Crystal; Space group; Case; Functional; Remark; Result; lab value
InBAlN3; P21; -; PET-OMat-S+D3(BJ) (machine-learned potential); -; atomic volume 9.9 A^3/atom; -
MoGeSi; I4mm, #107; -; MACE-MPA-0 (machine-learned potential); -; "arithmetic mean of the Voigt and Reuss shear moduli 143.7 GPa; VRH-averaged elastic modulus E 344.1 GPa; C11 381.8 GPa; C12 116.4 GPa; C13 84.60 GPa; C33 372.0 GPa"; -
AsGaSe2Te; R3m, #160; -; PBE+D3(BJ); -; "density 6.069 g/cm^3; mean NN distance 2.684 Å; cell length a 3.857 Å; unit cell dimension c 27.40 Å; ⟨d⟩ from the As site to its 6 NNs 2.729 Å"; -
2H delafossite GaCuO2; -; biaxially strained by +2% in the (0001) plane; PBE; -; "cell length a 3.082 Å; unit cell dimension c 11.47 Å; density 5.815 g/cm^3; mean NN distance 1.912 Å; distance from gallium to the closest atom in its first coordination shell 2.041 Å; maximum first-shell Ga–neighbour separation r_max 2.041 Å"; unstrained GaCuO2 (R-3m): density = 6.034 g/cm³ (X-ray)
NbWMo2Se8; P3m1; -2% biaxial strain in the (0001) plane; PBE+D3(BJ); -; strain perpendicular to the (0001) plane 0.841 %; -
Zr2SrBaO6; I-42m, #121; -; PBE; -; "cell length a 5.888 Å; unit cell dimension c 8.454 Å; density 5.704 g/cm^3; mean NN distance 2.237 Å"; -
AgNaClBr; R3m, #160; -; PBE+D3; -; "harmonic average of the effective mass of holes over crystal directions 1.219 m0; arithmetic mean of the Voigt and Reuss shear moduli 9.18 GPa; VRH-averaged elastic modulus E 25.02 GPa; C11 42.35 GPa; C12 24.02 GPa"; -
PbZrO3; Pm-3m; at 5 GPa; BLYP; -; atomic volume 14.6 A^3/atom; PbZrO3 (Pbam) at ambient pressure: volume = 14.25 Å³/atom (300 K, diffraction)
HfSSe; R3m, #160; -; LDA; -; calculated band gap 0.20 eV; -
SnPbAs2; R3m, #160; biaxially strained by -0.8% in the (0001) plane; PBE+D3(BJ); -; "energy relative to the unstrained structure 1.211 meV per atom; mean in-plane normal stress in the tension-positive convention -0.618 GPa"; -
Sn2GeC5; P3m1, #156; -; PBEsol; -; density of states within about 0.4 eV of the Fermi energy 0.153 states/eV per atom; -
Ge11C; P3m1, #156; biaxially strained by +1.6% in the (0001) plane; GFN1-xTB (tight binding); -; atomic volume 22.9 A^3/atom; -
Fe4Ru4La3B6; Fmm2, #42; -; PET-OMat-S (machine-learned potential); without LO-TO splitting; maximum zone-center phonon frequency (no LO-TO splitting) 618 cm^-1; -
TiNbCN; Cm; -; PBE; doubtful: it includes the strain energy of another functional's geometry; formation energy from the elements -1.22 eV per atom; -
A-type La2O3; -; -; r2SCAN; -; "C33 133.8 GPa; C44 63.79 GPa"; -
CoCr3O6; Pc, #7; -; r2SCAN; -; largest single-site spin moment (m_max) 2.860 Bohr magnetons; -
α-Si3N4; -; -; r2SCAN; -; atomic volume 10.4 A^3/atom; volume = 10.49 Å³/atom (diffraction)
CdZn2O3; P3m1; -; SevenNet-l3i5 (machine-learned potential); -; atomic volume 13.8 A^3/atom; -
In2SeS; P-6m2, #187; -; r2SCAN+D3(BJ); -; harmonic average of the effective mass of holes over crystal directions 0.238 m0; -
LiAgClBr; P4/mmm; -; PBEsol; -; atomic volume 20.4 A^3/atom; -
Zn3MgS2Se2; P3m1, #156; -; PBE+D3; -; atomic volume 21.8 A^3/atom; -
Zr2FeCuO6; R3, #146; -; LDA+U; -; magnetization M 0.50 Bohr magnetons per atom; -
HfSi3C4; P3m1, #156; -; r2SCAN; -; "cell length a 3.179 Å; unit cell dimension c 21.29 Å; density 5.540 g/cm^3; mean NN distance 1.931 Å; distance from carbon to the closest atom in its first coordination shell 1.871 Å; maximum first-shell C–neighbour separation r_max 2.173 Å"; -
Ga4Al3P7; R3m; +1% biaxial strain in the (0001) plane; AM05; -; calculated band gap 1.52 eV; -